formula & symmetry & case & method & remark & result & experiment \\
\hline
CsPdTe & C2/m & (010) surface, 9.1 Å film & hybrid DFT (HSE06) & - & calculated lowest direct band-gap energy E_dir 0.560 eV & - \\
TiP4 & Cmmm & - & rMS-RPBEl & - & ΔHf -0.30 eV/atom & - \\
rhombohedral MgCN₂ (11-20) surface & No. 166 & 8.2 Å film & SCAN & - & ionisation energy 5.52 eV & - \\
trigonal Sn₇Ge₄Si & No. 156 & - & HSEsol & - & N(E) within ~0.4 eV of EF 0.067 states/eV per atom & - \\
tetragonal La₅PSe₄ & No. 139 & neutral vacancy on the selenium sublattice (site 1 of 2), 30-atom cell, from the pure elements & PET-OMAD-S (machine-learned potential) & - & formation enthalpy 3.80 eV & - \\
rhombohedral ordered Cd₀.₈Zn₀.₂O & No. 160 & - & DFT-PBEsol & - & length of lattice vector a 3.478 Å; cell length c 43.48 Å; density ρ 6.509 g/cm^3; mean nearest-neighbour distance 2.114 Å; separation of the closest pair of atoms 1.936 Å & - \\
orthorhombic MnCo (100) surface & No. 51 & 9.7 Å film & CHGNet 0.3.0 (machine-learned potential) & - & surface energy γ 1.32 J/m² & - \\
monoclinic Zr₂NiSi₂ (010) surface & No. 12 & 7.7 Å film & PET-OMat-S (machine-learned potential) & - & surface energy γ 2.21 J/m² & - \\
rhombohedral Ga₄Al₂N₃P₃ & No. 146 & - & DFT (r2SCAN) & - & length of lattice vector a 6.031 Å; cell length c 17.45 Å; density ρ 4.240 g/cm^3; mean nearest-neighbour distance 2.065 Å; P–neighbour distance averaged over the 4 closest atoms 2.272 Å & - \\
orthorhombic Nb₂CN & No. 44 & - & DFT (r2SCAN) & - & C–neighbour distance averaged over the 6 closest atoms 2.247 Å & - \\
monoclinic ZrO2 & P21/c & (110) surface, 10.9 Å film & DFT (LDA) & - & calculated lowest direct band-gap energy E_dir 3.740 eV & bulk ZrO2 (monoclinic, P21/c): smallest direct gap = 5.3 eV (electron energy loss spectroscopy) \\
tetragonal Rh₂PtIn & No. 123 & neutral rhodium antisite on the indium site, 32-atom cell, from the pure elements & PET-OMAD-S (machine-learned potential) & - & formation enthalpy 0.69 eV & - \\
Rb4Fe2S5 & P-1 & neutral Cu interstitial, 44-atom cell, from the pure elements & hybrid DFT (HSE06) & not the ground state; doubtful: it includes the strain energy of another functional's geometry & formation enthalpy -1.37 eV & - \\
trigonal ordered Hf₀.₅Zr₀.₅S₁.₇₅Se₀.₂₅ & No. 156 & neutral vacancy on the sulfur sublattice (site 6 of 7), 48-atom cell & rVV10 & doubtful: the moment doesn't fit the electron count, so bands are partly filled on this k-mesh & total magnetization of the cell 1.776 μ_B; max. atomic spin moment ms 0.215 μ_B & - \\
orthorhombic CuInHfO₄ & No. 26 & neutral vacancy on the hafnium sublattice, 28-atom cell & DFT (r2SCAN) & - & mean radial shift ⟨Δr⟩ of the defect's first neighbours (negative if inward) 0.173 Å; greatest distance moved by any host atom 0.877 Å & - \\
tetragonal Si₁₁C & No. 115 & - & rev-vdW-DF2 & - & N(E) within ~0.4 eV of EF 0.052 states/eV per atom & - \\
ScPoBr & Pmmn & - & r2SCAN+D3(BJ) & - & calculated width of the largest electronic gap close to EF 0.401 eV; calculated HOMO-LUMO gap 0.401 eV & - \\
monoclinic Hf₄RhPd₃ & No. 6 & zinc dopant on a palladium site (site 2 of 3), 1 in 12 & DFT (r2SCAN) & - & length of lattice vector a 5.423 Å; lattice parameter b 4.399 Å; cell length c 6.123 Å; mean dopant–neighbour distance over the 11 closest atoms 2.888 Å; relative change in mean atomic volume -0.132 % & - \\
ScHfIrPd & F-43m & (110) surface, 4.6 Å film & hybrid DFT (HSE06) & - & N(E) within ~0.2 eV of EF 0.550 states/eV per atom & - \\
Ti2Pt2CoCu3 & Pm & - & hybrid DFT (HSE06) & - & average volume per atom 13.3 Å³ per atom & - \\
tetragonal Rh₈In & No. 139 & - & DFT (LDA) & - & N(E) within ~0.2 eV of EF 1.559 states/eV per atom & - \\
monoclinic YMn₃Al₂Ga₂O₁₂ & No. 12 & - & DFT (r2SCAN) & not the ground state & average volume per atom 9.6 Å³ per atom & - \\
monoclinic ZrTe₂S & No. 11 & - & rMS-RPBEl & doubtful: it includes the strain energy of another functional's geometry & enthalpy of mixing ΔH_mix from the P21/m end members ZrS₃ and ZrTe₃ 34.12 meV atom⁻¹ & - \\
tetragonal YC2 & I4/mmm & (001) surface, 12.3 Å film & r2SCAN+rVV10 & - & E_vac − EF 4.27 eV & - \\